First-principles data

At the r2SCAN meta-GGA level, La5NiAg4 in P4/mmm shows a formation energy of -0.2 eV/atom.

According to r2SCAN meta-GGA, Ca8Au2N3 in C2/m has a formation energy of -0.8 eV/atom.

According to r2SCAN meta-GGA, CoNi in Cm, no. 8 has a formation energy of 0.0 eV/atom.

At the r2SCAN meta-GGA level, AlNbO4 in C2/m shows a formation energy of -3.1 eV/atom.

According to r2SCAN+rVV10, AtK₃O in Pm3̄m, no. 221 has a formation energy of -1.4 eV/atom.

According to r2SCAN meta-GGA, Ca₄CeN₈Pa₃ in R3̄m, no. 166 has a formation energy of -1.6 eV/atom.

At the r2SCAN meta-GGA level, PrRhSn in P6̄2m, no. 189 shows a formation energy of -0.9 eV/atom.

According to r2SCAN+U+rVV10, H₆MnO₁₆S₄ in P2₁/c, no. 14 has a formation energy of -1.4 eV/atom.

According to r2SCAN meta-GGA, B₃Co₇Pr₂ in P6/mmm, no. 191 has a formation energy of -0.2 eV/atom.

At the r2SCAN meta-GGA level, CeIrIn5 in P4/mmm shows a formation energy of -0.5 eV/atom.

According to r2SCAN meta-GGA, La2SiC in P1 has a formation energy of -0.6 eV/atom.

According to r2SCAN meta-GGA, F₈K₃Ta in P6₃mc, no. 186 has a formation energy of -3.4 eV/atom.

At the r2SCAN meta-GGA level, Ag₂SrZn₄ in I4/mmm, no. 139 shows a formation energy of -0.2 eV/atom.

At the r2SCAN meta-GGA level, Ni4SnAs3 in Imm2 shows a formation energy of -0.3 eV/atom.

According to r2SCAN meta-GGA, ZnSc4N2S in P-6m2 has a formation energy of -1.6 eV/atom.

At the r2SCAN+rVV10 level, CdCl₅Cs₃ in I4/mcm, no. 140 shows a formation energy of -2.1 eV/atom.

According to r2SCAN+U, F₆PuZr in R3̄m, no. 166 has a formation energy of -3.9 eV/atom.

According to r2SCAN meta-GGA, AsLa₂O₂ in I4/mmm, no. 139 has a formation energy of -2.9 eV/atom.

At the r2SCAN meta-GGA level, Co₁₁TiZr in Imm2, no. 44 shows a formation energy of -0.1 eV/atom.

At the r2SCAN meta-GGA level, AgGa₂Mg₄ in Cmmm, no. 65 shows a formation energy of -0.1 eV/atom.

According to r2SCAN meta-GGA, Ag₂Sr₃Zn₂ in C2/m, no. 12 has a formation energy of -0.2 eV/atom.

At the r2SCAN+rVV10 level, BaGa₂S₆Sn in C2/c, no. 15 shows a formation energy of -1.1 eV/atom.

According to r2SCAN+rVV10, GeHfS₃ in Pnma, no. 62 has a formation energy of -1.2 eV/atom.

At the r2SCAN+U level, YBiCr2O6 in R3 shows a formation energy of -2.5 eV/atom.

At the r2SCAN meta-GGA level, CaCrMnC2 in I-4m2 shows a formation energy of -0.1 eV/atom.

According to r2SCAN meta-GGA, BNi₂Pd in Cmcm, no. 63 has a formation energy of -0.2 eV/atom.

At the r2SCAN meta-GGA level, Cr3Si-type AlNb₃ shows a formation energy of -0.2 eV/atom. In experiments on AlNb3 (Pm-3n), the formation enthalpy is -77 kJ/mol (powder, 298 K, Knudsen effusion vapour pressure).

At the r2SCAN+rVV10 level, KNa₂RbTe₂ in P4mm, no. 99 shows a formation energy of -1.2 eV/atom.

According to r2SCAN meta-GGA, Cr₂ErSi₂ in I4/mmm, no. 139 has a formation energy of -0.6 eV/atom.

According to r2SCAN meta-GGA, AgAu₃La₄ in Pm, no. 6 has a formation energy of -0.7 eV/atom.

At the r2SCAN meta-GGA level, B2 MgO shows a formation energy of -2.2 eV/atom. In the lab, MgO (fcc, Fm-3m) shows a formation enthalpy of -143.84 kcal/mol (298 K).

According to r2SCAN meta-GGA, CuRhY₂ in Amm2, no. 38 has a formation energy of -0.6 eV/atom.